First-principles data

crystal & symmetry & experiment & functional & remark & formation energy [eV per atom] \\
\hline
GaIn4N5 & Imm2 & - & PBEsol & - & -0.08 \\
trigonal YCuSSe & P3m1 & - & r2SCAN & - & -1.54 \\
cubic Cd$_{6}$SnO$_{8}$ (cadmium tin oxide) & Fm-3m & - & PBEsol & - & -1.21 \\
cubic Ti$_{3}$ZnC (titanium zinc carbide) & Pm-3m & - & PBEsol & - & -0.54 \\
orthorhombic LaInSe$_{3}$ (lanthanum indium selenide) & Pnma & - & PET-OMat-S+D3(BJ) (machine-learned potential) & - & -1.27 \\
orthorhombic ZrMoGe$_{4}$ (zirconium molybdenum germanide) & Cmmm & - & LDA & - & -0.32 \\
CaMg2Ag3 & P4/mmm & - & r2SCAN & - & -0.21 \\
monoclinic VReSb$_{4}$ (vanadium rhenium antimonide) & Cm & - & r2SCAN & - & 0.12 \\
cubic Ir-Ni-Cu-Al compound IrNiCuAl & F-43m & - & PET-OMat-S (machine-learned potential) & - & -0.39 \\
orthorhombic Nb-Ru compound NbRu & Pmmn & - & TM & - & 0.08 \\
hexagonal Ca$_{2}$HgCuP$_{2}$ (calcium mercury copper phosphide) & P-6m2 & - & LDA & - & -0.72 \\
rhombohedral Hg$_{4}$Mg$_{3}$Se$_{2}$Te$_{5}$ & R3m & - & PBEsol & - & -0.48 \\
Mg2Zr2Zn & I4/mmm & - & r2SCAN & - & -0.11 \\
Ba2CaMgN8 & C2 & - & PBEsol & - & -0.43 \\
rhombohedral Cd$_{2}$Zn$_{3}$S$_{2}$Te$_{3}$ & R3m & - & PET-OMat-S+D3(BJ) (machine-learned potential) & - & -0.47 \\
triclinic Au-Zn-Cu compound Au$_{6}$ZnCu$_{2}$ & P-1 & - & vdW-DF3-opt1 & - & -0.09 \\
rhombohedral In$_{5}$N$_{2}$As$_{2}$Sb & R3m & - & HSE06 & doubtful: it includes the strain energy of another functional's geometry & 0.14 \\
monoclinic Ag$_{2}$MnInO$_{4}$ (silver manganese indium oxide) & C2/m & - & PBEsol & - & -1.05 \\
monoclinic TiPt$_{2}$S$_{6}$ (titanium platinum sulfide) & C2/m & - & rVV10 & - & -0.74 \\
Mg3CdTe2S2 & Cmm2 & - & r2SCAN & - & -1.15 \\
trigonal Ba-Ni-Pt compound Ba$_{2}$NiPt$_{2}$ & P-3m1 & - & PET-OMat-S (machine-learned potential) & - & -0.41 \\
orthorhombic LaLuInF$_{7}$ (lanthanum lutetium indium fluoride) & Amm2 & - & r²SCAN+rVV10 & - & -3.82 \\
BaRhGa & P4/nmm & - & r2SCAN & - & -0.65 \\
Nb3Pd & Cmmm & - & BEEF-vdW & - & -0.16 \\
tetragonal LiAuMoSe$_{4}$ (lithium gold molybdenum selenide) & I-4 & - & r2SCAN & - & -0.43 \\
A15 W$_{3}$Si & - & - & PBEsol & - & -0.11 \\
In3Ga3Sb2AsP3 & Cm & - & PBEsol & - & -0.17 \\
TiNi2P2 & I4/mmm & - & PBEsol & - & -0.79 \\
trigonal Ta-W-Mo compound Ta$_{2}$W$_{3}$Mo$_{4}$ & P-3m1 & - & PBEsol & - & -0.12 \\
monoclinic Rh-Cu-Ag compound RhCu$_{2}$Ag$_{2}$ & C2/m & - & AM05 & - & 0.17 \\
trigonal Cd$_{2}$Al$_{2}$S$_{2}$Se$_{3}$ & P-3m1 & - & rVV10 & - & -0.80 \\
orthorhombic chromium monophosphide & Cmcm & CrP (Pnma): formation enthalpy = -124.2 kJ/mol, or -0.6434 eV/atom (298.15 K, chemical vapour transport equilibria) & SCAN+rVV10 & - & -0.15 \\